Calculated properties

Compound	Symmetry	Theory	Cell volume per atom [Å³ per atom]	experiment
Ca2Cl5I2Rb3	I4/mmm	r²SCAN+rVV10	34.1	-
Ga3Pt2Sr3	Cmcm	r²SCAN	24.8	-
As3BiCu4Sr2	P-4m2	r²SCAN	20.1	-
henmilite (B2Ca2CuH12O12)	-	r²SCAN+U	8.4	-
Rb2CePmS4	P2/m	r²SCAN+rVV10	29.1	-
PdAg4Zn15	P4/mmm	r²SCAN	14.6	-
As2Ba2Pd3	P2_1/c	r²SCAN+rVV10	25.0	-
Ga3MnNi12	P4/mmm	r²SCAN	11.1	-
AlHfRuSc	P4mm	r²SCAN	17.8	-
Np3O12PaTl4	R-3	r²SCAN+U	16.5	-
C6CoK3N6	P2_1/c	r²SCAN	17.9	volume 18.50 Å³/atom (diffraction)
HgKPS4	P2_1/m	r²SCAN+rVV10	24.5	-